DFT results

DFT-r2SCAN run on wurtzite gallium phosphide (remark: without LO-TO splitting) finished: maximum zone-center phonon frequency (no LO-TO splitting) = 376 1/cm [experiment: GaP (zinc blende, F-43m): highest zone-centre phonon = 367.3 cm⁻¹ (300 K, Raman scattering)]
rev-vdW-DF2 run on Li2Ga2SeS3 (C2) finished: enthalpy of formation = -1.08 eV atom⁻¹
DFT-PBEsol run on alpha-PbBiVO5, -0.5% uniaxial strain along [001] finished: static k value = 24.1
rVV10 run on rock-salt lead(II) sulfide, +4.5% shear strain between [110] and [001] finished: ΔE vs. the undeformed cell = 3.341 meV atom⁻¹, shear component of the stress tensor = 0.867 GPa
DFT-PBEsol run on BaMgBiF (P4/nmm), +2% biaxial strain in the (001) plane, other dimensions held finished: ΔE vs. the undeformed cell = 6.287 meV atom⁻¹, average in-plane stress (tensile positive) = 1.841 GPa
MACE-MPA-0 (machine-learned potential) run on NiPtAu2 (P2/m) finished: frequency of the highest optical mode at Γ in the computed cell = 190.7 1/cm, PtAu–NiAu mixing energy (R-3m endmembers as reference) = -11.21 meV atom⁻¹
DFT-PBEsol run on SrLa2 (I4/mmm) finished: bulk modulus K = 21 GPa
DFT-r2SCAN run on Ta5Pt (C2/m) finished: shortest Ta nearest-neighbour distance = 2.819 Å, longest Ta–X distance (X = first-shell neighbor) = 3.372 Å
TM run on Al2SnSe (I-42d), +1% biaxial strain in the (110) plane finished: ΔE vs. the undeformed cell = 1.391 meV atom⁻¹, average in-plane stress (tensile positive) = 1.038 GPa
DFT-r2SCAN run on CrCu3Te2Se2 (Cmm2) finished: volume per atom = 24.0 Å³/atom
r2SCAN+D3(BJ)-ATM run on Cs4OBrI (I4mm) finished: average electron effective mass = 0.40 m0
PET-OMat-S (machine-learned potential) run on Ti6AgAl (P-6m2) finished: bulk modulus K = 106 GPa
MS0 run on ordered GaP0.8As0.2 (R3m) finished: volume per atom = 20.8 Å³/atom
PET-OMAD-S (machine-learned potential) run on YInO2S (P4mm) finished: lowest ω_opt(Γ) (< 0 if imaginary) = 120.8 1/cm, lattice thermal conductivity at 300 K, averaged over x, y and z = 10.43 W/mK, in-plane (⊥ c) lattice thermal conductivity at 300 K = 12.33 W/mK, lattice contribution to the c-axis thermal conductivity at 300 K = 6.630 W/mK, orientation-averaged phonon thermal conductivity at 300 K for isotopically pure material = 10.46 W/mK
DFT (LDA) run on BaLuO6I (P312) finished: calculated lowest direct band-gap energy E_dir = 2.253 eV
DFT (LDA) run on WC-type ZrSe (P-6m2) finished: frequency of the highest optical mode at Γ in the computed cell = 260.3 1/cm